First-principles data

r²SCAN+U run on K2Cu(SO4)Cl2 (space group Pnma, No. 62) finished: mean atomic volume = 19 A^3/atom [lab value: volume = 19.14 Å³/atom (diffraction)]